Computed values

According to r2SCAN, Ba4TlSn3 [Pmm2] has a ΔHf of -0.8 eV/atom.
At the r2SCAN level, Sr4NiPtCu2 [P-6m2] shows a ΔHf of -0.3 eV/atom.
At the r2SCAN level, Ti3RhN [P4/mmm] shows a ΔHf of -1.2 eV/atom.
According to r2SCAN, FeSi-type AuBe has a ΔHf of -0.1 eV/atom.
At the r2SCAN level, K8Cr4UO18(NO3)2 [P-1] shows a ΔHf of -2.0 eV/atom.
According to r2SCAN, KHfF5 [P-1] has a ΔHf of -3.8 eV/atom.
At the r2SCAN level, TiAs2O7 [C2/c] shows a ΔHf of -1.9 eV/atom.
According to r2SCAN, InBO2 [R-3m] has a ΔHf of -2.0 eV/atom.
According to HSE06+D3, C2N4S2 [C2/m] has a ΔHf of 0.4 eV/atom.
According to r2SCAN, ScMoB4 [P6/mmm] has a ΔHf of -0.7 eV/atom.
According to r2SCAN, CaMgBi2 [P4/nmm] has a ΔHf of -0.6 eV/atom.
According to r2SCANh, PdGaO2 [R-3m] has a ΔHf of -1.5 eV/atom.
At the r2SCAN level, Fr2YAcS4 [P-3m1] shows a ΔHf of -2.1 eV/atom.
At the r2SCAN level, Li2Rh3Ge [R-3m] shows a ΔHf of -0.2 eV/atom.
According to r2SCAN+rVV10, Ac2Al2I [P-3m1] has a ΔHf of -0.8 eV/atom.
At the r2SCAN level, KScPb [F-43m] shows a ΔHf of 0.0 eV/atom.
At the r2SCAN level, MgGa3 [Pm-3m] shows a ΔHf of 0.0 eV/atom.
At the r2SCAN+rVV10 level, K2WP2 [Ibam] shows a ΔHf of -0.5 eV/atom.
According to r2SCAN+D4, BiTeI [P3m1] has a ΔHf of -0.4 eV/atom. Measurements on it find a formation enthalpy of -82.58 kJ/mol (298 K, EMF data of Aliev and Babanly 2008).
At the r2SCAN+U level, Li2NiCrO4 [P2/m] shows a ΔHf of -2.0 eV/atom.
According to r2SCAN+rVV10, WPtIn4 [F222] has a ΔHf of 0.1 eV/atom.
According to r2SCAN, LiMgPt3Zn [P3m1] has a ΔHf of -0.7 eV/atom.
According to r2SCAN, Lu2N [R-3m] has a ΔHf of -1.3 eV/atom.
According to r2SCAN, τ-MnAl has a ΔHf of -0.3 eV/atom. In experiments on MnAl (phase not stated), the formation enthalpy is -43.4 kJ/mol.
At the r2SCAN level, SrB6 [Pm-3m] shows a ΔHf of -0.5 eV/atom. Measurements on SrB6 (Pm-3m) find a formation enthalpy of -50.4 kcal/mol (298 K).
At the r2SCAN+rVV10 level, Cs2NaBiBr6 [P-3m1] shows a ΔHf of -1.6 eV/atom.
According to r2SCAN, Ti3Se4 [P63/m] has a ΔHf of -1.4 eV/atom.
According to r2SCAN+rVV10, PbLaCuSe2S [Cmcm] has a ΔHf of -1.2 eV/atom.
According to r2SCAN, Sr4O3(O2) [R-3m] has a ΔHf of -2.5 eV/atom.
According to r2SCAN, FeSi-type OsSi [P213] has a ΔHf of -0.4 eV/atom. Experiment gives OsSi (P213) a formation enthalpy of -65.2 kJ/mol (298 K).
At the r2SCAN level, CsCON [R3c] (no spin) shows a ΔHf of -1.1 eV/atom.
At the r2SCAN level, RbNb3S6 [P-3m1] shows a ΔHf of -1.4 eV/atom.